First-principles data

We ran PBEsol on SrCaIrGaO6 (space group Cm, monoclinic) (-1% uniaxial deformation along [001]) and found that its volume is 12 Å³/atom.
Experimentally, Ba2ZnS3 (Pnma) has a = 12.05, b = 4.21, c = 12.65 Å (diffraction, on the paper's own axes) and a density of 4.52 g/cm³ (orthorhombic, calculated from lattice parameters). We ran HSE06 on Ba2ZnS3 (space group Pnma) and found that its lattice constant a is 12.07 Å, its lattice constant b is 4.218 Å, its lattice constant c is 12.67 Å, its density is 4.491 g/cm³, its mean distance to the nearest neighbour is 2.631 Å and its shortest distance from S to its first shell of neighbours is 2.320 Å.
When KGdTe2 (space group R-3m, rhombohedral) (+1.5% uniaxial deformation along [1-100]) is calculated with r2SCAN, the largest spin moment on one atom is 6.783 μB.
When YAuOS (space group Cmme, orthorhombic) is calculated with SevenNet-l3i5 (machine-learned potential), the bulk modulus is 95 GPa.
When Ti5MnRh4 (space group P4/mmm, tetragonal) is calculated with PET-OMat-S (machine-learned potential), the shear modulus (Hill average) is 53.91 GPa, the Young's modulus (Hill average) is 147.1 GPa, the elastic constant C11 is 265.6 GPa, the elastic constant C12 is 114.2 GPa, the elastic constant C13 is 160.3 GPa and the elastic constant C33 is 228.4 GPa.
We ran HSE06 on LiNbO3-type ZnGeO3 (space group R3c) (-0.8% biaxial strain in the (11-20) plane) and found that its onset of strong absorption (10 per μm) is 5.170 eV, its reflectance at 589 nm is 10.46 %, its refractive index at 589 nm is 1.956, its extinction coefficient at 589 nm is 0.000, its refractive index at 193 nm is 2.189 and its extinction coefficient at 193 nm is 0.283.
When CuCdAlSe3 (space group Cm, monoclinic) (lattice fixed to that of CuCdAlS3) is calculated with HSE06, the calculated band gap is 2.0 eV.
When indium (space group P6_3/mmc, hexagonal) is calculated with SCAN, the density of states within about 0.2 eV of the Fermi level is 0.382 states/eV per atom.
When B20 ruthenium monosilicide (+1.6% uniaxial deformation along [110]) is calculated with r2SCAN, the volume is 13 Å³/atom.
Experiment gives SnS2 (P-3m1) at ambient pressure a smallest direct gap of 2.88 eV (optical measurement). We ran B3PW91 on SnS2 (space group R-3m) (at 2 GPa) and found that its calculated smallest direct gap is 2.844 eV.
When Au3Ni4 (space group C2/m, monoclinic) (↑↓↑↓ spin stacking of (010) planes) is calculated with PBEsol, the density of states within about 0.4 eV of the Fermi level is 1.911 states/eV per atom, the largest spin moment on one atom is 0.071 μB and the energy relative to the ferromagnetic start is 11.02 meV per Ni atom.
We ran SG4 on MgNb2O5 (space group Cmcm, orthorhombic) (remark: doubtful: the gap is so narrow that the bands may be crossed or inverted) and found that its calculated band gap is 0.1 eV.